1. C26H26I2N2S3 [P-1]: DSH theoretical band gap 1.99 eV
2. double perovskite NaLa2TaO6, +1.6% (100) biaxial strain: revTPSS theoretical band gap 4.12 eV
3. Hf2ZrO [Cc]: GGA-PBEsol theoretical band gap 0.00 eV
4. ordered PbSe0.8Te0.2 [Immm]: r²SCAN theoretical band gap 0.62 eV
5. Pb2CdS2Se [Imm2], +0.75% shear deformation between [001] and [100]: HSE theoretical band gap 1.03 eV
6. MnAl6Ga2 [P-62m]: HSE theoretical band gap 0.00 eV
7. Mg2ZrGeO6 [R3]: LDA theoretical band gap 4.05 eV
8. ZrHf2SeS5 [Cm]: HSE12 theoretical band gap 1.92 eV
9. Ge3Bi2Te6 [R3m], +0.75% [11-20] uniaxial strain: HSE12 theoretical band gap 0.00 eV; vs experiment: unstrained Ge3Bi2Te6 (R-3m): band gap = 0.24 eV (0 K, intrinsic conductivity against temperature)
10. CaC2 [I4/mmm], at p = 6 GPa: r²SCAN theoretical band gap 1.12 eV
11. VTe2 [P63mc]: rev-vdW-DF2+SOC theoretical band gap 0.00 eV
12. Mn3CoSn4 [P4/mmm]: PBEsol+DMFT theoretical band gap 0.00 eV
13. CoGaB2O6 [R-3], spins alternating (10-10) planes: HSE theoretical band gap 4.26 eV
14. Rh7Sn3 [C2/m]: revTPSS theoretical band gap 0.00 eV
15. CH2ClI [Pna21]: DD-RSH-CAM theoretical band gap 6.41 eV
16. Ti7Te [Fm-3m]: LDA (VWN) theoretical band gap 0.00 eV